First-principles data

[PET-MAD-S 1.6 (machine-learned potential)] Ta2WSiC4 (P3m1, trigonal): atomic volume = 12.8 A^3/atom
[rSCAN] Hf2ReRh (P4/mmm): atomic volume = 17.3 A^3/atom
[r2SCAN] tetragonal YNbO4, at 2 GPa: atomic volume = 12.2 A^3/atom [experiment: YNbO4 (C2/c) at ambient pressure: volume 12.36 Å³/atom (diffraction)]
[HSE06] LiLa2TaO6 (P21/c), at 6 GPa: atomic volume = 12.3 A^3/atom